{"formula": "Pb2HfTiO6", "sg": "Pmm2, orthorhombic", "case": "-1% biaxial strain in the (001) plane", "xc": "PET-MAD-S 1.6 (machine-learned potential)", "remark": "without LO-TO splitting", "top optical phonon [cm-1]": 731}
{"formula": "tin dioxide", "sg": "P6_222, hexagonal", "case": "on the lattice of TiO2", "experiment": "unstrained SnO2 (P42/mnm): highest zone-centre phonon 781 cm⁻¹ (Raman)", "xc": "DFT (r2SCAN)", "remark": "without LO-TO splitting", "top optical phonon [cm-1]": 984}
{"formula": "norsethite BaMgC2O6", "sg": "R-3m, rhombohedral", "xc": "DFT-PBEsol", "remark": "without LO-TO splitting", "top optical phonon [cm-1]": 1456}
{"formula": "KScSn2O6", "sg": "P4/mmm, tetragonal", "xc": "DFT-PBE", "remark": "without LO-TO splitting", "top optical phonon [cm-1]": 791}
{"formula": "YSc2N3", "sg": "Immm", "xc": "MACE-MPA-0 (machine-learned potential)", "remark": "without LO-TO splitting", "top optical phonon [cm-1]": 541}
{"formula": "HfZr3O8", "sg": "Immm, orthorhombic", "xc": "PET-OMat-S (machine-learned potential)", "remark": "without LO-TO splitting", "top optical phonon [cm-1]": 753}
{"formula": "CoNiSi4", "sg": "P4/mmm, tetragonal", "case": "-4.5% biaxial strain in the (001) plane", "xc": "DFT-PBE", "remark": "without LO-TO splitting", "top optical phonon [cm-1]": 431}
{"formula": "SrIn2Ag", "sg": "P4/mmm", "case": "+1.5% uniaxial strain along [100]", "xc": "DFT-PBEsol", "remark": "without LO-TO splitting", "top optical phonon [cm-1]": 135}